First-principles data

* Sr2FeVO6 (P4/mmm), at 8 GPa: SevenNet-0 (machine-learned potential) V/N 11.4 A^3/atom
* orthorhombic O9 Pb3 Ti2 Zr1 (Pmm2, #25): vdW-DF-C09 V/N 13.2 A^3/atom
* orthorhombic Ge3 O8 Ti1 (Cmmm, #65): DFT-PBE (remark: doubtful) V/N 10.4 A^3/atom
* rhombohedral As1 In2 P1 (R3m, #160): GFN1-xTB (tight binding) V/N 27.2 A^3/atom
* rhombohedral Cd5 Sn1 (R32, #155), +2% (0001) biaxial strain: DFT-PBEsol V/N 22.3 A^3/atom
* rhombohedral Ga1 O3 Y1 (R32, #155): DFT-r2SCAN V/N 12.0 A^3/atom
* Ni4SnSi (P-6m2): DFT-PBEsol V/N 12.1 A^3/atom
* A15 V3Pb, -0.8% [111] uniaxial strain: DFT-PBE V/N 15.8 A^3/atom [expt.: unstrained V3Pb (Pm-3n): volume = 15.04 Å³/atom (diffraction)]
* Ga4As3 (R-3m): PET-OMat-S (machine-learned potential) V/N 20.0 A^3/atom
* MoRuSiGe (Pmm2): DFT-PBE V/N 14.1 A^3/atom
* monoclinic Li4 O6 Ta1 Y1 (C2, #5), +0.8% [100] uniaxial strain: DFT-PBEsol V/N 10.2 A^3/atom
* SmAsO4 (I41/a), -2.4% uniaxial strain along [100]: DFT-PBEsol V/N 12.1 A^3/atom
* hexagonal La5 Sb3 (P6_3/mcm, #193): MACE-MPA-0 (machine-learned potential) V/N 32.8 A^3/atom
* trigonal C1 Si2 (P3m1, #156): DFT-PBEsol V/N 12.6 A^3/atom
* orthorhombic palladium monogermanide: MACE-MPA-0 (machine-learned potential) V/N 16.5 A^3/atom [expt.: volume = 15.75 Å³/atom (diffraction)]
* orthorhombic Be1 Mn1 S1 Se1 (Pmm2, #25): DFT-PBEsol (remark: not the ground state) V/N 18.9 A^3/atom